DFT results

AgMg₂B₃ (P3̄m1) (spin-orbit: if heavy) was studied in isotropic Eliashberg theory in r²SCAN, where its superconducting transition temperature from isotropic Eliashberg theory equals 3.2 K. Within isotropic Eliashberg theory in r²SCAN, Sc₄As₃S (Cmmm) is found to have a superconducting transition temperature from isotropic Eliashberg theory of 0.0 K. Within isotropic Eliashberg theory in PBEsol, YTe3 (Cmcm) is found to have a superconducting transition temperature from isotropic Eliashberg theory of 0.0 K. Within isotropic Eliashberg theory in r²SCAN, Nb5C4N (R3m) is found to have a superconducting transition temperature from isotropic Eliashberg theory of 16.6 K. Nb₂B₂C (R3̄m) was studied in isotropic Eliashberg theory in PBEsol, where its superconducting transition temperature from isotropic Eliashberg theory equals 9.8 K. Within isotropic Eliashberg theory in r²SCAN, Mg3B4O (R-3m) (spin-orbit: if heavy) is found to have a superconducting transition temperature from isotropic Eliashberg theory of 18.6 K. Within isotropic Eliashberg theory in r²SCAN, Nb₂ZrC₃ (P4/nmm) (spin-orbit: if heavy) is found to have a superconducting transition temperature from isotropic Eliashberg theory of 15.1 K. GeSbTe3 (R3m) (spin-orbit: if heavy) was studied in Eliashberg theory (on r²SCAN's linear response, with PBEsol's spin-orbit correction), where its superconducting transition temperature from isotropic Eliashberg theory equals 1.1 K, its r2SCAN superconducting critical temperature from the anisotropic Eliashberg equations with any spin–orbit coupling (SOC) correction applied equals 1.2 K, its electron-phonon coupling constant equals 0.59, its logarithmic average phonon frequency ω_log in r2SCAN, including any spin-orbit correction equals 7.0 meV, its Sommerfeld coefficient γ (r2SCAN, SOC-corrected where applicable) equals 9.25 mJ/(mol K²) and its r2SCAN London penetration depth λL in the clean limit, including any SOC correction equals 71 nm. Within isotropic Eliashberg theory in r²SCAN, Zr₆N₅ (P4/mmm) is found to have a superconducting transition temperature from isotropic Eliashberg theory of 20.7 K. Within Eliashberg theory (on r²SCAN's linear response, with PBEsol's spin-orbit correction), Hg₄CaBa (P6/mmm) (spin-orbit: if heavy) is found to have a superconducting transition temperature from isotropic Eliashberg theory of 1.3 K, a r2SCAN superconducting critical temperature from the anisotropic Eliashberg equations with any spin–orbit coupling (SOC) correction applied of 1.9 K, an electron-phonon coupling constant of 0.65, a logarithmic average phonon frequency ω_log in r2SCAN, including any spin-orbit correction of 5.8 meV, a Sommerfeld coefficient γ (r2SCAN, SOC-corrected where applicable) of 15.81 mJ/(mol K²) and a r2SCAN London penetration depth λL in the clean limit, including any SOC correction of 82 nm. Within isotropic Eliashberg theory in r²SCAN, ordered Sr₀.₂₅Ca₀.₇₅Si₂ (P3̄m1) is found to have a superconducting transition temperature from isotropic Eliashberg theory of 0.0 K. Within isotropic Eliashberg theory in r²SCAN, NbTi₃N₄ (I4/mmm) (spin-orbit: if heavy) is found to have a superconducting transition temperature from isotropic Eliashberg theory of 22.2 K. Mo₂TiC₂ (P3̄m1) was studied in isotropic Eliashberg theory in r²SCAN, where its superconducting transition temperature from isotropic Eliashberg theory equals 1.0 K. Al₅Nb (P6̄2c) (spin-orbit: if heavy) was studied in isotropic Eliashberg theory in r²SCAN, where its superconducting transition temperature from isotropic Eliashberg theory equals 13.4 K. Within isotropic Eliashberg theory in r²SCAN, Al₄Be (I4/m) (spin-orbit: if heavy) is found to have a superconducting transition temperature from isotropic Eliashberg theory of 3.3 K. MoB₂ (R3̄m) (spin-orbit: if heavy) was studied in isotropic Eliashberg theory in r²SCAN, where its superconducting transition temperature from isotropic Eliashberg theory equals 6.2 K. Within isotropic Eliashberg theory in r²SCAN, ZrNbN (P4/mmm) (spin-orbit: if heavy) is found to have a superconducting transition temperature from isotropic Eliashberg theory of 7.0 K. Within isotropic Eliashberg theory in PBEsol, YPd2Sn (Fm-3m) is found to have a superconducting transition temperature from isotropic Eliashberg theory of 5.1 K. Experiment gives YPd2Sn (Fm-3m) a superconducting temperature of 4.9 K (Heusler). Within isotropic Eliashberg theory in r²SCAN, Ti₇N₈ (Fm3̄m) (spin-orbit: if heavy) is found to have a superconducting transition temperature from isotropic Eliashberg theory of 3.7 K. NbC₈ (P6/mmm) was studied in isotropic Eliashberg theory in PBEsol, where its superconducting transition temperature from isotropic Eliashberg theory equals 2.2 K. Nb₂TiS₆ (P3̄m1) was studied in isotropic Eliashberg theory in PBEsol, where its superconducting transition temperature from isotropic Eliashberg theory equals 13.7 K. Within isotropic Eliashberg theory in r²SCAN, Nb₂TiB (Cmcm) (spin-orbit: if heavy) is found to have a superconducting transition temperature from isotropic Eliashberg theory of 10.8 K. Within Eliashberg theory (on r²SCAN's linear response, with PBEsol's spin-orbit correction), CaHg2 (P6/mmm) (spin-orbit: if heavy) is found to have a superconducting transition temperature from isotropic Eliashberg theory of 0.3 K, a r2SCAN superconducting critical temperature from the anisotropic Eliashberg equations with any spin–orbit coupling (SOC) correction applied of 0.6 K, an electron-phonon coupling constant of 0.48, a logarithmic average phonon frequency ω_log in r2SCAN, including any spin-orbit correction of 5.5 meV, a Sommerfeld coefficient γ (r2SCAN, SOC-corrected where applicable) of 3.86 mJ/(mol K²) and a r2SCAN London penetration depth λL in the clean limit, including any SOC correction of 49 nm. Mg₂LaLi (F4̄3m) was studied in isotropic Eliashberg theory in PBEsol, where its superconducting transition temperature from isotropic Eliashberg theory equals 0.0 K. Within isotropic Eliashberg theory in PBEsol, C14 Laves phase Tc₂Sc (P6₃/mmc) is found to have a superconducting transition temperature from isotropic Eliashberg theory of 18.8 K. Experiment gives it a superconducting temperature of 10.9 K. Within isotropic Eliashberg theory in r²SCAN, HfTa2Nb4 (I4/mmm) is found to have a superconducting transition temperature from isotropic Eliashberg theory of 16.7 K. Ti2Nb2C3Cl2 (R-3m) was studied in isotropic Eliashberg theory in r²SCAN, where its superconducting transition temperature from isotropic Eliashberg theory equals 9.6 K. Within isotropic Eliashberg theory in r²SCAN, Zn₂Zr₅ (I4/mmm) (spin-orbit: if heavy) is found to have a superconducting transition temperature from isotropic Eliashberg theory of 4.5 K. SnNb₁₂Ge₃ (Fm3̄) (spin-orbit: if heavy) was studied in Eliashberg theory (on r²SCAN's linear response, with PBEsol's spin-orbit correction), where its superconducting transition temperature from isotropic Eliashberg theory equals 22.8 K, its r2SCAN superconducting critical temperature from the anisotropic Eliashberg equations with any spin–orbit coupling (SOC) correction applied equals 25.1 K, its electron-phonon coupling constant equals 1.69, its logarithmic average phonon frequency ω_log in r2SCAN, including any spin-orbit correction equals 15.4 meV, its Sommerfeld coefficient γ (r2SCAN, SOC-corrected where applicable) equals 127.54 mJ/(mol K²) and its r2SCAN London penetration depth λL in the clean limit, including any SOC correction equals 102 nm. Ti₅Al₂Ga₂CaN₁₀ (P3m1) (spin-orbit: if heavy) was studied in isotropic Eliashberg theory in r²SCAN, where its superconducting transition temperature from isotropic Eliashberg theory equals 18.2 K. Within isotropic Eliashberg theory in r²SCAN, Sc₃Y₂Se₅ (R3̄m) is found to have a superconducting transition temperature from isotropic Eliashberg theory of 1.3 K. Within isotropic Eliashberg theory in r²SCAN, Pd₃H₂ (R3̄c) (spin-orbit: if heavy) is found to have a superconducting transition temperature from isotropic Eliashberg theory of 0.5 K.